## Pd3AuCu2Sn8 intermetallic [Pm, No. 6]
r2SCAN+D3(BJ)-ATM results
density of states within about 0.4 eV of the Fermi energy: 0.362 states/eV per atom

## ThCd2 [P6/mmm], In substituting for Cd, 16.7% In
DFT-r2SCAN results
density of states within about 0.4 eV of the Fermi energy: 0.734 states/eV per atom

## rhodium nickel indium boride Rh2NiInB [P4/mmm, No. 123], neutral antisite In on the Rh sublattice (In_{Rh}), 30-atom cell
DFT-HSE06 results
density of states within about 0.4 eV of the Fermi energy: 0.303 states/eV per atom

## TiNiSi-type MnCoGe
HSEsol results
density of states within about 0.4 eV of the Fermi energy: 0.300 states/eV per atom
spin polarisation near the Fermi level: 4.09 %
maximum local spin moment: 3.844 Bohr magnetons
experimental value: ordered moment 3.54 μB (for Mn, 1.2 K, neutron powder diffraction)